Calculated properties

## PdF2-type NiF2
r²SCAN results
largest local moment: 1.72 μ_B
spontaneous magnetization: 0.00 T
FM stabilisation energy against the most favourable competing order: -17 meV per magnetic atom
lab value: NiF2 (P42/mnm): ordered moment 1.99 μB (for Ni, at a low temperature)

## Sn4WO11 (P-1), temperature: 300, mass of: Sn, mass: 72.6
Boltzmann equation in r2SCAN, with Sn's mass set to 72.6 results
Tr(κph)/3 at T = 300 K from the phonon Boltzmann equation at the r2SCAN level, with one atomic species assigned a different mass: 13.66 W/m-K
largest eigenvalue of κ_lat (r2SCAN, phonon BTE, T = 300 K, one element's mass altered): 17.20 W/m-K
lattice thermal conductivity along the least conductive direction at 300 K (BTE, r2SCAN, one element's atomic mass modified): 9.04 W/m-K
ratio of κph along the most conductive direction to that along the least conductive at 300 K with one element assigned a different mass (Boltzmann transport, r²SCAN meta-GGA): 1.90
isotopically pure average lattice thermal conductivity at 300 K (r2SCAN, BTE, one element's mass changed): 13.81 W/m-K
r²SCAN BTE mode-averaged phonon linewidth normalized by frequency at 300 K with mass substitution on one element: 0.89 %

## Ag2TiO3 (P63/mcm)
r2SCAN+U results
shear modulus μ: 29 GPa
Young's modulus (Y): 79 GPa

## Y4N3 (No. 217), spin-orbit: if heavy
linear response in r2SCAN results
r2SCAN electron-phonon coupling constant λ including any spin-orbit correction: 0.29

## DyHfN2I (No. 156)
r2SCAN with independent particles and G0W0's gap, at 589 nm results
remark: 4f levels left out
birefringence at 589 nm (if below the direct band gap): 0.151
n at 589 nm (for ħω < direct Eg): 2.53

## scheelite-type YCrO4
r²SCAN results
B0: 156 GPa
lab value: bulk modulus 151 GPa (powder, XRD in diamond-anvil cell)

## LiAlCr4O8(311) surface (No. 216)
r2SCAN+U results
remark: may be polar
surface energy γ: 1.7 J/m2

## (SF3)(BF4) (No. 160)
HSE results
computed energy gap: 7.8 eV